First-principles data

| Compound | Symmetry | Case | Functional | Calculated band gap [eV] | experimental value |
|---|---|---|---|---|---|
| Cs$_2$HgSe | Fm$\bar{3}$m | - | r2SCANh | 2.48 | - |
| yttrium orthoaluminate (YAlO$_3$) | Imma | -3% uniaxial strain along [100] | r2SCAN+D3(BJ) | 4.95 | - |
| mercurous iodide (HgI) | I4/mmm | - | GW (G0W0 from HSE06) | 2.05 | band gap = 2.37 eV (at 300 K, by optical absorption, on a single crystal) |
| nitrogen (N) | P6$_3$/mmc | +4.5% uniaxial strain along [11-20] | LDA | 6.25 | N2 (Pa-3): optical gap = 8.5 eV (film, 6 K, VUV absorption) |
| EuOH | R$\bar{3}$m | -4.5% biaxial strain in the (0001) plane | HSE06 | 2.51 | - |
| V$_2$AlZn$_5$ | C222 | - | LDA | 0.00 | - |
| SrSn$_2$Te$_3$ | P$\bar{3}$m1 | - | rev-vdW-DF2 | 0.70 | - |
| PbGe$_2$Si$_2$ | R3m | on the lattice of SnGe2Si2 | r²SCAN | 0.00 | - |